Relaxed structures from a DFT study of interstitial Si in Sc2O3 (Ia-3)

They can include metastable forms and reference structures, such as a clean host or a free molecule. Learned potentials proposed many of the starting structures, and made any amorphous part.

A periodic cell (O48Sc32Si, charge +1, atomic moments summing to 0.7 μB), relaxed in r2SCAN with forces of up to 0.19 eV/Å left:
81
Lattice="0 0 -9.8336 0 9.8336 0 9.8336 0 0" pbc="T T T"
Sc 0.035 0.027 -9.782
Sc 4.933 0.012 -9.826
Sc 7.374 2.116 -9.754
Sc 0.02 4.932 -9.822
Sc 4.934 4.935 -9.821
Sc 7.389 7.053 -9.814
O 3.548 1.299 -8.918
O 6.311 3.639 -8.861
O 1.44 6.192 -8.914
O 8.464 8.56 -8.891
O 4.025 8.428 -8.563
O 0.948 3.526 -8.535
O 5.89 6.313 -8.529
O 1.333 8.899 -8.471
O 6.212 0.936 -8.415
O 8.88 1.398 -8.422
O 3.64 3.976 -8.445
O 8.567 5.838 -8.437
Sc 0.064 7.348 -7.775
Sc 4.926 2.478 -7.704
Sc 2.14 4.915 -7.381
Sc 7.051 4.916 -7.361
Sc 2.884 9.802 -7.408
Sc 7.728 9.789 -7.387
Sc 0.045 2.507 -7.012
Sc 4.953 7.375 -7.027
O 1.405 1.032 -6.441
O 8.538 3.931 -6.258
O 3.675 5.843 -6.328
O 8.837 8.317 -6.294
O 6.21 8.925 -6.293
O 4.002 1.403 -6.198
O 5.871 3.538 -6.175
O 0.969 6.287 -6.222
O 3.582 8.535 -5.856
O 1.403 3.658 -5.832
O 6.343 6.222 -5.835
O 8.629 1.156 -5.654
Sc 0.536 9.331 -5.427
Sc 2.498 2.14 -4.968
Sc 2.52 6.983 -4.954
Sc 4.893 0 -4.898
Sc 4.936 4.933 -4.913
Sc 0.009 4.976 -4.923
Sc 7.363 7.747 -4.936
Sc 7.351 2.89 -4.785
Si 8.931 0.938 -3.985
O 6.153 1.349 -4.022
O 3.525 3.656 -3.987
O 8.469 6.336 -3.933
O 1.551 8.463 -3.894
O 0.765 1.241 -3.768
O 8.711 9.104 -3.684
O 8.963 3.716 -3.575
O 4.029 6.317 -3.623
O 5.936 8.497 -3.594
O 3.534 0.99 -3.524
O 6.222 4.019 -3.482
O 1.308 5.87 -3.519
Sc 4.866 2.494 -2.807
Sc 0.077 7.371 -2.782
Sc 6.975 0.139 -2.406
Sc 2.814 4.942 -2.446
Sc 7.75 5.003 -2.428
Sc 2.12 9.824 -2.42
Sc 4.951 7.398 -2.107
Sc 9.729 2.518 -2.033
O 1.286 4 -1.384
O 6.226 5.896 -1.366
O 3.643 8.922 -1.398
O 5.849 1.443 -1.278
O 3.973 3.557 -1.283
O 8.93 6.344 -1.267
O 0.943 8.466 -1.266
O 8.52 0.903 -1.209
O 1.369 1.331 -0.993
O 8.426 3.644 -0.905
O 3.555 6.227 -0.946
O 6.328 8.582 -0.924
Sc 2.469 2.816 -0.008
Sc 2.492 7.728 -0.009

A periodic cell (O96Sc64Si, charge +1, atomic moments summing to 0.7 μB), relaxed in r2SCAN:
161
Lattice="-9.8336 -9.8336 0 -9.8336 0 -9.8336 0 -9.8336 -9.8336" pbc="T T T"
O -11.236 -11.111 -18.753
O -13.823 -13.344 -18.365
O -16.053 -15.678 -18.26
Sc -12.652 -14.735 -17.2
Sc -11.968 -9.886 -17.245
Sc -14.777 -12.282 -16.857
Sc -9.803 -7.339 -16.861
O -8.44 -8.816 -16.276
O -16.046 -13.799 -16.136
O -10.851 -11.358 -16.144
O -13.486 -10.755 -16.138
O -15.663 -18.265 -16.028
O -13.826 -16.123 -16.026
O -18.279 -16.014 -15.671
O -13.369 -13.444 -15.675
O -11.051 -8.694 -15.499
Sc -9.307 -10.36 -15.276
Sc -9.853 -14.743 -14.751
Sc -12.327 -11.944 -14.781
Sc -7.338 -7.7 -14.804
Sc -12.317 -16.842 -14.731
Sc -14.764 -14.735 -14.739
Sc -17.219 -12.621 -14.737
Sc -4.924 -9.834 -14.731
O -13.521 -8.495 -13.878
O -13.39 -18.363 -13.787
O -16.162 -16.022 -13.817
O -11.221 -13.378 -13.772
Si -10.752 -8.915 -13.832
O -8.309 -11.228 -13.733
O -9.085 -8.616 -13.613
O -15.685 -13.329 -13.459
O -10.972 -10.581 -13.533
O -10.797 -16.11 -13.446
O -13.748 -11.187 -13.442
O -6.289 -8.855 -13.363
O -10.707 -6.146 -13.412
O -13.481 -15.668 -13.337
O -18.381 -13.777 -13.349
O -8.556 -13.838 -13.348
Sc -14.772 -17.19 -12.632
Sc -9.78 -12.329 -12.616
Sc -16.874 -14.729 -12.285
Sc -11.952 -14.728 -12.273
Sc -7.722 -9.864 -12.257
Sc -2.824 -9.814 -12.267
Sc -12.716 -9.709 -12.258
Sc -11.939 -4.849 -12.273
Sc -9.853 -17.184 -11.926
Sc -14.736 -12.275 -11.938
Sc -4.932 -12.282 -11.932
Sc -9.959 -7.341 -11.868
O -11.138 -18.702 -11.193
O -8.557 -15.675 -11.205
O -13.461 -13.792 -11.211
O -16.04 -10.758 -11.235
O -6.222 -10.756 -11.215
O -8.568 -5.847 -11.232
O -10.766 -13.338 -11.105
O -18.742 -11.21 -11.116
O -8.912 -11.222 -11.097
O -11.172 -8.96 -11.063
O -13.834 -8.405 -11.122
O -3.999 -8.42 -11.103
O -5.874 -6.294 -11.123
O -10.777 -3.505 -11.111
O -11.247 -16.019 -10.751
O -16.135 -13.45 -10.779
O -6.323 -13.447 -10.761
O -13.352 -11.098 -10.764
O -3.544 -11.109 -10.758
O -8.48 -8.525 -10.838
O -11.262 -6.205 -10.75
Sc -17.203 -11.937 -9.859
Sc -9.833 -19.648 -9.826
Sc -7.384 -16.849 -9.819
Sc -9.845 -14.737 -9.818
Sc -4.93 -14.737 -9.82
Sc -12.298 -12.626 -9.812
Sc -7.385 -11.94 -9.808
Sc -14.751 -9.832 -9.832
Sc -9.839 -9.831 -9.781
Sc -4.932 -9.822 -9.821
Sc -12.311 -7.728 -9.767
Sc -2.477 -7.715 -9.812
Sc -7.392 -7.022 -9.849
Sc -9.835 -4.915 -9.833
Sc -4.923 -4.911 -9.828
Sc -12.31 -2.802 -9.827
O -8.448 -13.456 -8.884
O -11.235 -11.12 -8.859
O -16.127 -8.534 -8.911
O -6.338 -8.542 -8.9
O -13.374 -6.19 -8.875
O -3.54 -6.206 -8.875
O -8.421 -3.648 -8.919
O -15.666 -11.246 -8.564
O -8.91 -16.132 -8.528
O -13.806 -13.365 -8.534
O -5.867 -11.219 -8.538
O -10.778 -8.428 -8.495
O -0.978 -8.446 -8.461
O -8.909 -6.318 -8.544
O -11.133 -3.993 -8.457
O -8.535 -0.929 -8.48
O -11.126 -13.816 -8.413
O -8.55 -10.777 -8.415
O -13.473 -8.891 -8.423
O -3.646 -8.901 -8.422
O -6.216 -5.862 -8.448
Sc -9.797 -2.502 -7.794
Sc -9.847 -12.282 -7.704
Sc -14.757 -7.357 -7.719
Sc -4.938 -7.369 -7.709
Sc -7.727 -14.725 -7.366
Sc -16.79 -9.87 -7.419
Sc -7.047 -9.82 -7.366
Sc -7.731 -4.943 -7.382
Sc -2.812 -4.931 -7.358
Sc -11.947 -9.823 -7.344
Sc -9.853 -7.362 -6.997
Sc -4.891 -2.464 -7.02
O -13.467 -10.759 -6.293
O -8.569 -8.886 -6.298
O -1.309 -5.919 -6.271
O -11.144 -5.837 -6.292
O -6.186 -4.001 -6.33
O -8.891 -13.331 -6.2
O -10.781 -11.214 -6.181
O -5.891 -8.432 -6.204
O -3.987 -6.316 -6.182
O -8.906 -3.563 -6.216
O -6.337 -11.117 -5.859
O -11.25 -8.527 -5.825
O -8.457 -6.199 -5.842
O -3.516 -3.627 -5.842
O -6.27 -1.298 -5.845
Sc -7.332 -2.877 -4.954
Sc -9.836 -14.697 -4.911
Sc -12.305 -11.914 -4.898
Sc -9.852 -9.815 -4.898
Sc -4.971 -9.828 -4.914
Sc -7.406 -7.72 -4.907
Sc -4.919 -4.916 -4.916
Sc -2.492 -6.951 -4.791
O -8.454 -11.099 -3.968
O -6.328 -6.195 -3.973
O -1.405 -3.578 -3.972
O -8.926 -8.417 -3.611
O -5.84 -3.539 -3.617
O -3.996 -1.374 -3.606
O -11.139 -10.74 -3.5
O -6.255 -8.889 -3.512
O -3.628 -5.833 -3.488
Sc -9.843 -12.261 -2.803
Sc -4.984 -7.356 -2.811
Sc -7.753 -9.814 -2.446
Sc -7.031 -4.911 -2.44
O -3.644 -3.958 -1.376
O -5.874 -6.292 -1.273
O -8.459 -8.523 -0.921

A periodic cell (O48Sc32Si, charge +1, net moment 1 μB), relaxed in HSE06 with forces of up to 0.16 eV/Å left:
81
Lattice="0 0 -9.8336 0 9.8336 0 9.8336 0 0" pbc="T T T"
Sc 0.029 0.017 -9.791
Sc 4.93 0.011 -9.826
Sc 0.023 4.932 -9.819
Sc 4.933 4.936 -9.821
Sc 7.388 7.045 -9.818
Sc 7.372 2.115 -9.749
O 3.553 1.302 -8.918
O 6.308 3.639 -8.86
O 1.433 6.197 -8.91
O 8.469 8.549 -8.895
O 4.021 8.435 -8.56
O 0.951 3.53 -8.529
O 5.891 6.31 -8.526
O 1.332 8.899 -8.477
O 6.216 0.937 -8.422
O 8.881 1.388 -8.414
O 3.636 3.977 -8.448
O 8.566 5.839 -8.44
Sc 0.063 7.343 -7.776
Sc 4.928 2.48 -7.71
Sc 2.137 4.917 -7.38
Sc 7.048 4.916 -7.359
Sc 2.885 9.806 -7.415
Sc 7.729 9.777 -7.401
Sc 0.05 2.502 -7.01
Sc 4.95 7.376 -7.026
O 1.409 1.024 -6.432
O 8.538 3.926 -6.253
O 3.671 5.848 -6.322
O 8.844 8.324 -6.298
O 6.22 8.92 -6.294
O 4.005 1.398 -6.208
O 5.869 3.547 -6.176
O 0.969 6.28 -6.221
O 3.588 8.536 -5.858
O 1.404 3.648 -5.838
O 6.338 6.228 -5.839
O 8.625 1.16 -5.642
Sc 0.53 9.337 -5.421
Sc 2.512 2.139 -4.98
Sc 2.526 6.982 -4.951
Sc 4.902 0.006 -4.906
Sc 4.936 4.938 -4.912
Sc 0.018 4.966 -4.918
Sc 7.366 7.748 -4.94
Sc 7.346 2.9 -4.776
Si 8.922 0.946 -3.978
O 6.142 1.358 -4.015
O 3.533 3.652 -3.987
O 8.48 6.343 -3.937
O 1.543 8.46 -3.901
O 0.753 1.243 -3.764
O 8.708 9.115 -3.68
O 8.959 3.725 -3.567
O 4.028 6.316 -3.621
O 5.942 8.505 -3.594
O 3.525 0.987 -3.535
O 6.224 4.022 -3.485
O 1.318 5.861 -3.525
Sc 4.861 2.495 -2.809
Sc 0.091 7.356 -2.785
Sc 6.968 0.148 -2.401
Sc 2.821 4.939 -2.444
Sc 7.753 5.007 -2.429
Sc 2.12 9.818 -2.422
Sc 4.953 7.399 -2.104
Sc 9.719 2.522 -2.022
O 1.287 3.999 -1.377
O 6.229 5.897 -1.364
O 3.64 8.918 -1.394
O 5.846 1.439 -1.279
O 3.971 3.56 -1.284
O 8.931 6.335 -1.272
O 0.948 8.464 -1.276
O 8.51 0.909 -1.197
O 1.364 1.33 -0.997
O 8.429 3.644 -0.902
O 3.559 6.231 -0.947
O 6.322 8.58 -0.925
Sc 2.47 2.82 -0.008
Sc 2.492 7.731 -0.007

A periodic cell (O48Sc32Si, charge +1, net moment 1 μB), relaxed in DD-RSH-CAM with forces of up to 0.13 eV/Å left:
81
Lattice="0 0 -9.8336 0 9.8336 0 9.8336 0 0" pbc="T T T"
Sc 0.029 0.019 -9.793
Sc 4.93 0.013 -9.828
Sc 0.021 4.929 -9.819
Sc 4.932 4.935 -9.821
Sc 7.389 7.05 -9.811
Sc 7.371 2.114 -9.749
O 3.554 1.301 -8.911
O 6.3 3.634 -8.853
O 1.428 6.198 -8.906
O 8.476 8.55 -8.892
O 4.017 8.44 -8.558
O 0.953 3.535 -8.526
O 3.633 3.971 -8.458
O 5.895 6.3 -8.522
O 1.337 8.898 -8.495
O 6.218 0.942 -8.428
O 8.877 1.381 -8.405
O 8.566 5.845 -8.444
Sc 0.068 7.344 -7.768
Sc 4.923 2.478 -7.708
Sc 2.139 4.913 -7.381
Sc 7.054 4.915 -7.355
Sc 2.877 9.8 -7.412
Sc 7.726 9.776 -7.404
Sc 0.052 2.501 -7.011
Sc 4.954 7.377 -7.028
O 1.414 1.028 -6.423
O 3.67 5.85 -6.318
O 8.841 8.334 -6.303
O 6.226 8.92 -6.288
O 4.002 1.392 -6.208
O 5.87 3.554 -6.183
O 8.537 3.919 -6.248
O 0.97 6.261 -6.226
O 3.607 8.531 -5.859
O 1.399 3.642 -5.838
O 6.333 6.231 -5.842
O 8.639 1.163 -5.632
Sc 0.533 9.335 -5.423
Sc 2.514 2.142 -4.98
Sc 2.524 6.99 -4.958
Sc 4.904 0.006 -4.904
Sc 4.939 4.937 -4.912
Sc 0.015 4.965 -4.918
Sc 7.367 7.746 -4.942
Sc 7.343 2.901 -4.778
Si 8.931 0.938 -3.985
O 6.134 1.364 -4.011
O 3.538 3.65 -3.981
O 8.486 6.353 -3.931
O 1.535 8.453 -3.897
O 0.744 1.228 -3.76
O 8.704 9.124 -3.696
O 8.954 3.733 -3.56
O 4.023 6.313 -3.623
O 5.948 8.508 -3.594
O 3.515 0.991 -3.541
O 6.229 4.022 -3.489
O 1.319 5.867 -3.532
Sc 4.86 2.496 -2.809
Sc 0.091 7.354 -2.781
Sc 6.966 0.145 -2.4
Sc 2.818 4.945 -2.445
Sc 7.753 5.009 -2.426
Sc 2.121 9.816 -2.423
Sc 4.953 7.402 -2.109
Sc 9.723 2.525 -2.022
O 1.294 3.999 -1.369
O 6.234 5.905 -1.355
O 3.636 8.915 -1.388
O 5.846 1.434 -1.284
O 3.963 3.568 -1.29
O 8.925 6.33 -1.272
O 0.949 8.469 -1.281
O 8.505 0.914 -1.191
O 1.359 1.33 -1.004
O 3.568 6.234 -0.95
O 8.434 3.639 -0.902
O 6.313 8.575 -0.925
Sc 2.465 2.814 -0.009
Sc 2.491 7.728 -0.009

A periodic cell (O48Sc32Si, charge +1, net moment 1 μB), relaxed in DD-RSH-CAM:
81
Lattice="0 0 -9.8336 0 9.8336 0 9.8336 0 0" pbc="T T T"
Sc 4.906 4.905 -9.826
Sc 9.807 4.902 -9.795
Sc 2.445 7.705 -9.816
Sc 4.901 9.815 -9.822
Sc 9.811 9.82 -9.817
Sc 2.462 2.802 -9.748
O 3.532 1.282 -8.856
O 6.279 3.614 -8.913
O 1.358 6.205 -8.894
O 8.405 8.55 -8.905
O 5.818 6.311 -8.556
O 6.2 0.943 -8.455
O 8.881 1.383 -8.525
O 8.498 5.852 -8.494
O 3.94 8.448 -8.523
O 0.955 3.537 -8.404
O 3.615 3.978 -8.429
O 1.268 8.906 -8.444
Sc 9.768 7.408 -7.769
Sc 4.907 2.437 -7.711
Sc 2.784 0.002 -7.358
Sc 7.695 0.001 -7.381
Sc 6.954 4.948 -7.415
Sc 2.105 4.978 -7.406
Sc 9.78 2.418 -7.009
Sc 4.88 7.374 -7.028
O 8.421 3.895 -6.422
O 3.606 5.832 -6.289
O 0.987 6.416 -6.301
O 6.166 8.898 -6.318
O 1.296 0.997 -6.248
O 3.964 1.361 -6.182
O 5.829 3.524 -6.211
O 8.864 8.487 -6.224
O 6.228 6.218 -5.858
O 8.434 1.276 -5.838
O 3.5 8.518 -5.842
O 1.195 3.751 -5.629
Sc 9.306 5.41 -5.416
Sc 7.316 2.778 -4.985
Sc 7.308 7.762 -4.955
Sc 4.928 4.909 -4.908
Sc 2.465 7.002 -4.942
Sc 4.896 9.81 -4.912
Sc 9.814 9.789 -4.916
Sc 2.492 2.012 -4.775
O 6.294 1.268 -3.985
O 3.699 3.553 -4.011
Si 0.907 3.975 -3.982
O 8.3 6.295 -3.902
O 1.346 8.398 -3.935
O 9.094 3.688 -3.758
O 1.132 5.623 -3.695
O 0.879 1.184 -3.56
O 3.886 6.241 -3.593
O 5.81 8.438 -3.621
O 3.608 0.893 -3.489
O 6.318 3.929 -3.543
O 8.511 8.887 -3.531
Sc 4.975 2.421 -2.809
Sc 9.738 7.4 -2.784
Sc 2.871 4.768 -2.397
Sc 7.714 4.936 -2.425
Sc 2.081 9.742 -2.427
Sc 7.011 9.809 -2.444
Sc 4.88 7.351 -2.106
Sc 0.115 2.39 -2.018
O 8.542 0.918 -1.367
O 6.198 5.836 -1.389
O 3.601 8.849 -1.358
O 5.867 1.351 -1.288
O 3.99 3.483 -1.282
O 8.884 6.282 -1.283
O 0.904 8.422 -1.275
O 1.329 4.003 -1.191
O 8.476 3.586 -1.003
O 1.4 1.275 -0.9
O 3.521 6.175 -0.925
O 6.268 8.516 -0.95
Sc 7.365 2.099 -0.008
Sc 7.342 7.021 -0.009

A periodic cell (O48Sc32Si, charge +1, atomic moments summing to 0.7 μB), relaxed in r2SCAN:
81
Lattice="0 0 -9.8336 0 9.8336 0 9.8336 0 0" pbc="T T T"
Sc 2.497 2.807 -9.781
Sc 0.001 4.899 -9.809
O 6.319 3.622 -8.952
O 3.557 1.282 -8.89
O 1.404 6.2 -8.921
O 8.428 8.565 -8.944
O 8.921 1.396 -8.561
O 5.841 6.33 -8.593
O 3.979 8.443 -8.556
O 6.229 0.944 -8.47
O 8.536 5.858 -8.49
O 1.3 8.923 -8.465
O 0.99 3.526 -8.448
O 3.656 3.989 -8.442
Sc 9.808 7.416 -7.809
Sc 4.942 2.444 -7.735
Sc 2.82 0.009 -7.387
Sc 7.73 0.006 -7.408
Sc 6.975 4.949 -7.444
Sc 2.141 4.971 -7.418
Sc 4.916 7.381 -7.055
Sc 9.822 2.418 -7.039
O 8.463 3.897 -6.467
O 6.192 8.915 -6.357
O 1.33 0.994 -6.286
O 3.657 5.832 -6.32
O 1.026 6.44 -6.322
O 4 1.386 -6.202
O 5.864 3.519 -6.227
O 8.9 8.463 -6.249
O 8.464 1.266 -5.859
O 6.294 6.221 -5.886
O 3.526 8.534 -5.865
O 1.241 3.769 -5.676
Sc 9.328 5.428 -5.456
Sc 7.367 2.783 -4.997
Sc 2.505 7.012 -4.964
Sc 7.341 7.781 -4.976
Sc 4.976 4.923 -4.926
Sc 0.026 9.782 -4.95
Sc 4.929 9.825 -4.938
Sc 2.517 2.029 -4.808
O 6.343 1.268 -4.015
O 3.717 3.571 -4.049
Si 0.941 3.983 -4.01
O 1.399 8.421 -3.961
O 8.318 6.294 -3.924
O 9.11 3.682 -3.797
O 1.154 5.649 -3.713
O 5.833 8.439 -3.651
O 0.901 1.207 -3.598
O 6.337 3.934 -3.551
O 3.931 6.26 -3.622
O 3.644 0.903 -3.505
O 8.557 8.891 -3.547
Sc 5.004 2.427 -2.834
Sc 9.787 7.391 -2.81
Sc 2.116 9.754 -2.454
Sc 7.049 9.816 -2.472
Sc 2.895 4.781 -2.435
Sc 7.747 4.935 -2.446
Sc 0.142 2.406 -2.054
Sc 4.914 7.36 -2.132
O 8.581 0.924 -1.414
O 6.222 5.836 -1.426
O 3.641 8.863 -1.393
O 5.894 1.367 -1.308
O 4.02 3.477 -1.305
O 8.925 6.293 -1.293
O 0.935 8.414 -1.294
O 1.351 4.021 -1.236
O 8.498 3.593 -1.02
O 3.536 6.176 -0.953
O 6.314 8.528 -0.974
O 1.446 1.278 -0.929
Sc 7.398 2.103 -0.036
Sc 4.932 4.912 -0.022
Sc 7.376 7.027 -0.035
Sc 2.48 7.708 -0.01
Sc 0.012 9.828 -0.017
Sc 4.936 9.821 -0.015
